MnCr2SiSe6 (R3), +1% biaxial strain in the (0001) plane
functional: HSE06
length of lattice vector a: 6.474 Å
unit-cell parameter c: 17.15 Å
volumetric mass density: 5.289 g/cc
average nearest-neighbor distance: 2.500 Å
min. Mn–1NN distance: 2.600 Å
first-shell Mn bond distance (max.): 2.755 Å

C1 O2 (Pbcn)
functional: r²SCAN+rVV10
remark: doubtful
length of lattice vector a: 4.730 Å
cell parameter along the b axis: 6.174 Å

ilmenite NiTiO3 (R-3), uniaxially strained by -2% along [0001]
functional: HSE06
length of lattice vector a: 5.049 Å
unit-cell parameter c: 13.52 Å
volumetric mass density: 5.159 g/cc
average nearest-neighbor distance: 1.898 Å
min. Ti–1NN distance: 1.862 Å
first-shell Ti bond distance (max.): 2.081 Å
measured: unstrained NiTiO3 (R-3): density = 5.08 g/cm³; unstrained NiTiO3 (R-3): a = 5.03, c = 13.784 Å (295 K, powder X-ray diffraction)

Co1 Fe5 Ge1 Mn1 (P2/m), +3% (100) biaxial strain
functional: r²SCAN
length of lattice vector a: 6.997 Å
cell parameter along the b axis: 4.168 Å
unit-cell parameter c: 7.301 Å
volumetric mass density: 7.755 g/cc
average nearest-neighbor distance: 2.434 Å
min. Mn–1NN distance: 2.430 Å

Cd2 Mg1 S6 Zn3 (P3m1), -1% (11-20) biaxial strain
functional: HSE06
length of lattice vector a: 3.943 Å
unit-cell parameter c: 19.38 Å
volumetric mass density: 4.023 g/cc
average nearest-neighbor distance: 2.392 Å
min. S–1NN distance: 2.329 Å
first-shell S bond distance (max.): 2.522 Å

Co1 Ir7 Ru4 (C2), uniaxially strained by -3.6% along [010]
functional: r²SCAN
length of lattice vector a: 8.928 Å
cell parameter along the b axis: 7.766 Å
unit-cell parameter c: 4.697 Å
volumetric mass density: 18.69 g/cc
average nearest-neighbor distance: 2.570 Å
min. Ru–1NN distance: 2.555 Å

CdBH5 (C2/c), -1% biaxial strain in the (001) plane
functional: HSE06
length of lattice vector a: 6.686 Å
cell parameter along the b axis: 7.320 Å
unit-cell parameter c: 6.660 Å
volumetric mass density: 2.948 g/cc
average nearest-neighbor distance: 1.401 Å
min. Cd–1NN distance: 1.836 Å

Al2 Ga1 Sb3 (P3m1)
functional: r²SCAN
length of lattice vector a: 4.363 Å
unit-cell parameter c: 21.35 Å
volumetric mass density: 4.615 g/cc
average nearest-neighbor distance: 2.667 Å

Hf1 O5 Pb1 Si1 (C2/c), +1.5% (100) biaxial strain
functional: r²SCAN
length of lattice vector a: 6.912 Å
cell parameter along the b axis: 9.341 Å
unit-cell parameter c: 7.605 Å
volumetric mass density: 7.385 g/cc
average nearest-neighbor distance: 1.827 Å
min. O–1NN distance: 1.638 Å

Heusler GdAg2In
functional: PBEsol
length of lattice vector a: 6.922 Å
volumetric mass density: 9.767 g/cc
average nearest-neighbor distance: 2.998 Å
measured: a = 6.965 Å (diffraction)

Ti6CoPt (I4/mmm)
functional: r²SCAN
length of lattice vector a: 4.332 Å
unit-cell parameter c: 13.28 Å
volumetric mass density: 7.212 g/cc
average nearest-neighbor distance: 2.693 Å
min. Co–1NN distance: 2.659 Å
first-shell Co bond distance (max.): 2.659 Å

Zr4GaSiC2 (P-6m2)
functional: r²SCAN
length of lattice vector a: 3.333 Å
unit-cell parameter c: 13.81 Å
volumetric mass density: 6.080 g/cc
average nearest-neighbor distance: 2.456 Å

Br5 Cl1 Cs1 In1 Pb1 (P1)
functional: PBEsol
length of lattice vector a: 7.291 Å
volumetric mass density: 4.077 g/cc
average nearest-neighbor distance: 2.753 Å

O6 Sn1 Y2 Zn1 (C2/m), pressurized to 7.5 GPa
functional: r²SCAN
length of lattice vector a: 9.615 Å
cell parameter along the b axis: 5.441 Å
unit-cell parameter c: 5.436 Å
volumetric mass density: 6.416 g/cc
average nearest-neighbor distance: 2.051 Å
min. Y–1NN distance: 2.177 Å

Au4 In1 (Imma)
functional: r²SCAN
remark: doubtful: the k-mesh, or the interpolation on it, may be too coarse
length of lattice vector a: 4.267 Å
cell parameter along the b axis: 5.723 Å
unit-cell parameter c: 15.21 Å

C1 Sn1 (P63mc), uniaxially strained by +0.8% along [11-20]
functional: r²SCAN
length of lattice vector a: 3.570 Å
unit-cell parameter c: 11.66 Å
volumetric mass density: 6.715 g/cc
average nearest-neighbor distance: 2.186 Å
min. Sn–1NN distance: 2.185 Å
first-shell Sn bond distance (max.): 2.193 Å

ordered AlP0.5Sb0.5 (Fdd2), I-42d atomic arrangement
functional: HSE06
length of lattice vector a: 8.231 Å
cell parameter along the b axis: 8.232 Å
unit-cell parameter c: 11.55 Å
volumetric mass density: 3.510 g/cc
average nearest-neighbor distance: 2.456 Å

Ag5 Sb1 Te4 (C2/m)
functional: r²SCAN
length of lattice vector a: 17.02 Å
cell parameter along the b axis: 4.722 Å
unit-cell parameter c: 6.869 Å
volumetric mass density: 7.399 g/cc
average nearest-neighbor distance: 2.804 Å
β angle of the conventional unit cell: 107.7 deg

Cu3 Hf1 Ti1 (P4mm)
functional: PBEsol
length of lattice vector a: 3.173 Å
unit-cell parameter c: 14.21 Å
volumetric mass density: 9.679 g/cc
average nearest-neighbor distance: 2.597 Å

C1 Sc2 Sr4 (I41/amd), pressurized to 4.5 GPa
functional: r²SCAN
length of lattice vector a: 5.379 Å
unit-cell parameter c: 30.07 Å
volumetric mass density: 3.454 g/cc
average nearest-neighbor distance: 2.754 Å
min. C–1NN distance: 2.492 Å
first-shell C bond distance (max.): 2.695 Å

Ga8Se5S3 (P3m1)
functional: r²SCAN+D3(BJ)
length of lattice vector a: 3.689 Å
unit-cell parameter c: 31.71 Å
volumetric mass density: 4.661 g/cc
average nearest-neighbor distance: 2.406 Å
min. S–1NN distance: 2.360 Å
first-shell S bond distance (max.): 2.361 Å

stannite-type Cu2ZnGeSe4
functional: r²SCAN
length of lattice vector a: 5.579 Å
unit-cell parameter c: 11.19 Å
volumetric mass density: 5.541 g/cc
average nearest-neighbor distance: 2.405 Å
min. Ge–1NN distance: 2.413 Å
first-shell Ge bond distance (max.): 2.413 Å
measured: a = 5.606 Å (reported as stannite, Cu/Zn disorder likely, X-ray diffraction), density = 5.54 g/cm³ (tetragonal stannite, calculated from X-ray cell)

Co3 Ge1 Si1 (Cmcm), -1.6% (001) biaxial strain
functional: PBEsol
length of lattice vector a: 2.753 Å
cell parameter along the b axis: 11.44 Å
unit-cell parameter c: 7.308 Å
volumetric mass density: 8.013 g/cc
average nearest-neighbor distance: 2.283 Å
min. Si–1NN distance: 2.245 Å

Ge1 Mg1 O3 (P4mm)
functional: r²SCAN+D3(BJ)
length of lattice vector a: 3.466 Å
unit-cell parameter c: 4.610 Å
volumetric mass density: 4.346 g/cc
average nearest-neighbor distance: 1.850 Å
minimum distance from Mg to any other atom: 2.071 Å
measured: Ge1 Mg1 O3 (ilmenite, R-3): density = 4.97 g/cm³